We ran DD-r2SCANH+SOC on Ti4Pt4In2BiSb (I-4) (uniaxial [110] strain of +1.5%) and found that its computed Eg is 1.0 eV.
When Ba2Rh4Ge2AsP (Amm2) is calculated with SOGGA, the computed Eg is 0.0 eV.
We ran PBEsol on Rb2PBr5 (I4mm) and found that its computed Eg is 2.2 eV.
We ran HSE06 on GaAl2N3 (Immm) (P = 4 GPa) and found that its computed Eg is 4.3 eV. Experiment gives GaAl2N3 (alloy, P63mc) a band gap of 4.87 eV (film, optical transmittance and reflectance).
When Pt2AgAu (P2/m) (+2% biaxial strain in the (001) plane) is calculated with r2SCAN, the computed Eg is 0.0 eV.
When InAl4P3As2 (Imm2) is calculated with DD-RSH-CAM, the computed Eg is 2.3 eV.
We ran HISS on Ca2Pd (I4/mmm) and found that its computed Eg is 0.0 eV.
When B4P2AsSb (P-4m2) (uniaxial ε_[001] = -4.5%, ε⊥ = 0) is calculated with PBE0, the computed Eg is 1.8 eV.
We ran HSE06 on PdSn2 (Fm-3m) and found that its computed Eg is 0.0 eV. Measurements on PdSn2 (phase not stated) find a band gap of 0 eV (a metal, no gap).
When Rb2LaBiTe2S2 (P2/m) is calculated with HSE06, the computed Eg is 2.5 eV.
We ran HSE06 on MgPdO3 (R-3) and found that its computed Eg is 3.4 eV.
We ran SCAN0 on SrGeTe2 (R-3m) (on the lattice of CaGeTe2) and found that its computed Eg is 2.9 eV.
We ran LDA on BaO (P42/mnm) and found that its computed Eg is 1.5 eV. Experiment gives BaO (Fm-3m) a band gap of 3.9 eV.
When Na2BiInS4 (P2/m) (in the Na2BiInSe4 lattice) is calculated with HSE12s, the computed Eg is 1.8 eV.
We ran HSE12 on HfTi2B6 (P6/mmm) (in the HfZr2B6 lattice) and found that its computed Eg is 0.0 eV.
When AcTlSe2 (R-3m) is calculated with r2SCAN, the computed Eg is 2.3 eV.